We ran r²SCAN on AlBP2 (P-4m2, tetragonal) (remark: doubtful: the cell and its end members may not have kept one structure) and found that its E_mix (ref. BP and AlP, both F-43m) is 276.8 meV per atom.

We ran PET-OMat-S+D3(BJ) (machine-learned potential) on Ba2S3 (I41md, tetragonal) and found that its heat of formation is -1.79 eV atom⁻¹.

We ran LDA on the neutral H_i defect in monteponite (CdO) (Cd-rich limit, 32-atom supercell) (remark: doubtful) and found that its defect formation enthalpy ΔHf is 0.03 eV.

We ran r²SCAN on TaWSi4 (P-1, triclinic) and found that its volume is 13.9 Å^3/atom.

When Co2PdNi3 (P3m1, trigonal) (at a (0001) biaxial strain of -3%) is calculated with PBEsol, the lattice constant a is 2.449 angstrom and the unit-cell edge length c is 12.43 angstrom.

Measurements on ZrO2 (Pca21) find a volume of 11.28 Å³/atom (diffraction). We ran rigid-ion Morse (force field) on polar orthorhombic ZrO2 and found that its volume is 11.4 Å^3/atom.

When the neutral Va_Zn defect in K3ZnH5 (I4/mcm, tetragonal) (36-atom host supercell) is calculated with PBEsol, the average outward displacement of the defect's nearest neighbors is -0.643 angstrom and the maximum atomic displacement in the host lattice is 0.899 angstrom.

When a neutral Y vacancy in Y3ScCu4 (Im-3m) (32-atom cell, from the pure elements) is calculated with r²SCAN, the defect formation enthalpy ΔHf is 2.36 eV.

When the As_S defect in a sheet of SnS2 (sublattice concentration 1/24) is calculated with PBE+D3(BJ) (remark: doubtful: it includes the strain energy of another functional's geometry), the substitutional energy is 2.27 eV.

We ran LDA on the (11-20) face of ordered Si0.5Ge0.25Sn0.25 (P3m1, trigonal) (slab thickness 8.2 Å, H-passivated) (remark: doubtful: it includes the strain energy of another functional's geometry) and found that its E_surf with the bulk solid and H2 molecules as reference states is 0.162 J/m2.

When the (11-20) face of Hg2AsI (R3m, rhombohedral) (8.9 Å thick) is calculated with LDA, the specific surface energy is 0.18 J/m2.

We ran PET-OMat-S (machine-learned potential) on TiSiO4 (C2, monoclinic) and found that its volume is 19.1 Å^3/atom.

When ZrNiSi2 (Pmn21, orthorhombic) is calculated with PBE, the electronic DOS in a window of about ±0.2 eV centered on the Fermi energy is 0.293 states/eV per atom.

When the (111) surface of L12 AuAg3 (Pm-3m) (7.2 Å film) is calculated with EAM (force field), the specific surface energy is 0.94 J/m2.

We ran PBE on ordered Hf0.5Ti0.5N (Pmmn, orthorhombic) and found that its volume is 10.7 Å^3/atom.

We ran LAK on TiSiCO6 (P2, monoclinic) (remark: doubtful: it includes the strain energy of another functional's geometry) and found that its E_mix (ref. TiSi2O6 and TiC2O6, both C222) is 0.609 meV per atom.